DFT results

compound  symmetry  case  theory  remark  result  lab value
rhombohedral CdNiFe4O8  R3m  at the lattice parameters of MgNiFe4O8  PBEsol  doubtful: the cells may be in different spin or electronic states, so their differences needn't come from the stated change  electronic DOS in a window of about ±0.4 eV centered on the Fermi energy 0.616 states/eV per atom; near-EF spin polarization -90.83 %; max. atomic spin moment ms 3.331 μ_B  -
hexagonal KSnP  P63mc  -  LDA+SOC  -  electron band mass 0.13 m_0  -
Ti3C2Si MAX phase  -  under biaxial strain of +1.5% in the (11-20) plane, other dimensions fixed  PBE  -  electronic DOS in a window of about ±0.4 eV centered on the Fermi energy 0.328 states/eV per atom; E_strain 7.244 meV/atom; average in-plane stress (tensile positive) 6.300 GPa  -
Cd2HfTiO6  R3  -  WC  -  volume 12.4 Å3/atom  -
orthorhombic Pb2SnTe4  Ama2  -  PBE  -  ρ_calc 6.629 g/cc; average nearest-neighbor distance 2.929 Å; cell length a 11.27 Å; cell parameter along the b axis 11.43 Å; unit cell dimension c 8.119 Å; mean first-shell distance ⟨R⟩ for the Te site 2.807 Å  -
monoclinic NiCuSe2S2  P2/m  -  LDA (VWN)  -  electronic DOS in a window of about ±0.2 eV centered on the Fermi energy 0.540 states/eV per atom  -
Sr2FeNbO6  P4/mmm  -  PBE  -  volume 12.8 Å3/atom  -
CdHgTe2  R3m  -  PET-OMat-S (machine-learned potential)  -  G_VRH 13.48 GPa; Young's modulus (Voigt–Reuss–Hill average) 35.62 GPa; elastic stiffness coefficient c11 55.79 GPa; elastic stiffness coefficient c12 24.33 GPa; elastic stiffness coefficient c13 20.16 GPa; elastic stiffness coefficient c33 58.36 GPa  -
Mg3Zn5O8  Pm  +2.25% shear strain between [001] and [010]  PBEsol+D3  -  E_strain 0.687 meV/atom; shearing stress (τ) 0.834 GPa  -
orthorhombic Th2CeO6  Immm  under uniaxial strain of +0.8% in the [001] direction  PBEsol  -  computed smallest direct gap 1.938 eV  -
rhombohedral In2GaAlO6  R3  (11-20) biaxial strain, ε = +1.5%  PBEsol  -  E_strain 4.219 meV/atom; average in-plane stress (tensile positive) 4.315 GPa  -
trigonal Nb4CN3  P3m1  (0001) biaxial strain, ε = -0.75%  PBE  -  electronic DOS in a window of about ±0.2 eV centered on the Fermi energy 0.385 states/eV per atom; E_strain 1.318 meV/atom; average in-plane stress (tensile positive) -2.119 GPa  -
tetragonal WMoO6  P4mm  -  PBE  -  heat of formation -2.04 eV per atom  -
tetragonal GeSiO4  P-421m  -  rigid-ion Morse (force field)  -  compression modulus 290 GPa  -
rhombohedral Co3Ge2Se2  R-3m  under uniaxial strain of -2.4% in the [0001] direction  PBEsol  -  volume 14.1 Å3/atom  -
InGaSe3  -  sheet, +2% uniaxial strain in its plane, at right angles to a shortest lattice vector, other dimensions held  PBEsol  doubtful  ionisation energy 6.10 eV  -
trigonal Zn8S7Te  P3m1  under uniaxial strain of -1.2% in the [11-20] direction  Stillinger-Weber (force field)  -  volume 21.1 Å3/atom  -
zinc-blende CdTe  F-43m  -4.5% uniaxial strain along [111]  WC  without LO-TO splitting  highest phonon wavenumber at q = 0 (without LO–TO splitting) 147 cm^-1  unstrained CdTe (F-43m): highest zone-centre phonon = 141 cm⁻¹ (Raman scattering)
tetragonal LaCo2B2  I4/mmm  (001) biaxial strain, ε = -0.8%  LDA  -  volume 12.5 Å3/atom  -
Fe2RuNiB2  Fmm2  -  PBE  -  electronic DOS in a window of about ±0.2 eV centered on the Fermi energy 0.798 states/eV per atom; near-EF spin polarization -29.95 %; max. atomic spin moment ms 2.088 μ_B  -
trigonal TiMoS2Se2  P3m1  -  r2SCAN+rVV10  doubtful  electronic DOS in a window of about ±0.2 eV centered on the Fermi energy 0.181 states/eV per atom  -
Ta3AlC2 MAX phase  -  -  vdW-DF-cx  -  electronic DOS in a window of about ±0.4 eV centered on the Fermi energy 0.193 states/eV per atom  -
orthorhombic FePtPdNi  Pmmm  P = 16 GPa  PBE  -  cell length a 3.580 Å; cell parameter along the b axis 3.761 Å; unit cell dimension c 3.782 Å; ρ_calc 13.57 g/cc; average nearest-neighbor distance 2.596 Å; distance from nickel to the closest atom in its first coordination shell 2.596 Å  -
cubic InTe  Fm-3m  (001) biaxial strain, ε = +1%  r2SCAN  without LO-TO splitting  highest phonon wavenumber at q = 0 (without LO–TO splitting) 95 cm^-1  -